Calculated properties

Within HSE06@PBE, trigonal Se ((10-10)-plane biaxial strain: -1.2%) is found to have a calculated minimum direct energy gap of 1.182 eV. Experiment gives unstrained Se (P3221) a smallest direct gap of 1.95 eV (at an unstated temperature).

MoCoB (Pnma) was studied in DFT (PBE), where its calculated band gap equals 0.00 eV.

Ba2ZrTiO6 (P4/mmm) (-1.5% uniaxial strain along [001]) was studied in DFT (PBEsol), where its volume per atom equals 13.5 Å^3/atom.

Within PET-OMAD-S (machine-learned potential), CdZn4SSe4 (R3m) is found to have a bulk modulus B of 61 GPa.